Calculated properties

1. CoTlF3 (P4/mmm): SCAN net magnetization 0.0 Bohr magnetons per atom
2. Pb7SSe4Te2 (R-3m): DFT-r2SCAN me* 0.17 m_0
3. Ta4Te7S (Pm): r2SCAN+D3(BJ) shortest center-to-vertex distance in the Ta coordination polyhedron 2.441 Å, longest center-to-vertex distance in the Ta coordination polyhedron 2.812 Å
4. HfCoNiSi2 (Cccm), -1.2% biaxial strain in the (001) plane: MACE-MPA-0 (machine-learned potential) strain energy Es 4.077 meV per atom, mean in-plane normal stress in the tension-positive convention -4.037 GPa
5. CrPd9Ag2 (P4/mmm), spins alternating (110) planes: DFT-PBEsol (remark: doubtful) net magnetization 0.0 Bohr magnetons per atom
6. Al2GaP3 (Cc), under uniaxial strain of +2% in the [100] direction: r2SCAN+D3(BJ) me* 0.34 m_0
7. ZnMgSSe (P2/m): PET-OMat-S (machine-learned potential) formation energy from the elements -0.9 eV per atom
8. C4H6N2S2Ge (Pmmn): rVV10 formation energy from the elements -0.1 eV per atom
9. HfTa2NbC3 (R3m): MS0 (remark: doubtful: it includes the strain energy of another functional's geometry) formation energy from the elements -0.5 eV per atom
10. brookite TiO2 (Pbca): DFT-r2SCAN me* 1.36 m_0; vs experiment: TiO2 (anatase, I41/amd): electron mass 1 m_e (approximate)
11. Ta2Mo5 (R-3m), -1% biaxial strain in the (10-10) plane: DFT-r2SCAN a-axis lattice constant 4.529 Å, cell parameter along the c axis 19.23 Å, density ρ 12.40 g/cm3, average nearest-neighbor distance 2.700 Å, shortest center-to-vertex distance in the Ta coordination polyhedron 2.742 Å, longest center-to-vertex distance in the Ta coordination polyhedron 3.189 Å
12. PtTa (Pm-3m): PET-OMat-S (machine-learned potential) (remark: doubtful: the cell is unstable against strain in DFT) elastic stiffness coefficient c11 185.9 GPa, elastic stiffness coefficient c12 254.9 GPa, elastic stiffness coefficient c44 42.05 GPa
13. Ga7Pt2Sc (I4/mmm), (110) in-plane biaxial strain of +2.4%: SevenNet-0 (machine-learned potential) mean atomic volume 18 Å3/atom
14. Rh3Pt4 (Immm), at 8 GPa: DFT-PBEsol mean atomic volume 14 Å3/atom
15. Al3In2AsP4 (R3m), (0001) in-plane biaxial strain of +1.6%: DFT-PBEsol mean atomic volume 23 Å3/atom
16. β-niobium hemicarbide, +1.12% shear, axes [11-20] and [1-100]: DFT-HSE06 calculated energy gap 0.0 eV; vs experiment: unstrained NbC0.5 (alloy, orthorhombic): band gap 0 eV (a metal, no gap)
17. Cs4Rb4ZnHgBi4 (C2/m), at 0.5 GPa: DFT-PBEsol (remark: doubtful) directionally averaged hole effective mass (harmonic mean) 1.017 m_0
18. Ta3Mo5 (Imm2), +2% biaxial strain in the (100) plane: DFT-PBEsol near-Fermi-level density of states (DOS, window half-width ≈ 0.2 eV) 0.519 states/eV per atom, strain energy Es 18.98 meV per atom, mean in-plane normal stress in the tension-positive convention 9.362 GPa
19. Ga2Mg2O5 (P63/mmc): TASK (remark: doubtful) directionally averaged hole effective mass (harmonic mean) 1.985 m_0
20. β-mercury(II) sulfide, under uniaxial strain of -1.2% in the [111] direction: sX-LDA calculated energy gap 0.2 eV; vs experiment: HgS (F-43m): optical gap 0.54 eV (film, absorption edge from transmission and reflection)
21. TaMoRuCo4Rh (Amm2): DFT-r2SCAN mean atomic volume 12 Å3/atom
22. PbTe (lead monotelluride) (P63/mmc): WC power reflection coefficient at 589 nm 62.87 %, real part of the complex refractive index at 589 nm 4.688, optical constant k at λ = 589 nm 4.260, real part of the complex refractive index at 193 nm 0.522, optical constant k at λ = 193 nm 1.743; vs experiment: PbTe (Fm-3m): refractive index 5.73 (extrapolated to infinite wavelength)
23. RuCr8 (I4/mmm), (001) in-plane biaxial strain of -3%: MACE-MPA-0 (machine-learned potential) mean atomic volume 12 Å3/atom
24. TiRe3S4Se4 (P3m1): r2SCAN+D3(BJ) near-Fermi-level density of states (DOS, window half-width ≈ 0.4 eV) 0.732 states/eV per atom
25. AgPt5P (P4/mmm): SCAN (remark: doubtful: it includes the strain energy of another functional's geometry) formation energy from the elements -0.2 eV per atom
26. PtAuO2 (P2/m), -3% uniaxial strain along [001]: DFT-r2SCAN a-axis lattice constant 6.086 Å, b 3.119 Å, cell parameter along the c axis 6.033 Å, density ρ 12.47 g/cm3, average nearest-neighbor distance 2.090 Å, shortest center-to-vertex distance in the Au coordination polyhedron 1.992 Å
27. Ni2Co3Mo3 (Pmm2), cell parameters taken from Mo3Co3Pt2: DFT-HSE06 net magnetization 1.0 Bohr magnetons per atom
28. AgBaPSe4 (I-4), cell parameters taken from BaAgPS4: DFT-r2SCAN (remark: doubtful: it relaxed to a cell whose proportions differ from the given one's by over 8%) lowest photon energy hν with α ≥ 10 μm⁻¹ 2.315 eV, power reflection coefficient at 589 nm 24.30 %, real part of the complex refractive index at 589 nm 2.872, optical constant k at λ = 589 nm 0.427, real part of the complex refractive index at 193 nm 1.956, optical constant k at λ = 193 nm 1.391
29. Ba5Sb2OSe (P4/mmm): DFT-HSE06 calculated energy gap 1.2 eV
30. InCd4Ba2Si3 (P-4m2): DFT-PBEsol mean atomic volume 24 Å3/atom
31. Mo15Sn2Se19 (R-3c), -3% biaxial strain in the (0001) plane: CAM-B3LYP calculated energy gap 2.4 eV
32. PdO2F5 (P1), pressurized to 0.5 GPa: rev-vdW-DF2 near-Fermi-level density of states (DOS, window half-width ≈ 0.2 eV) 0.708 states/eV per atom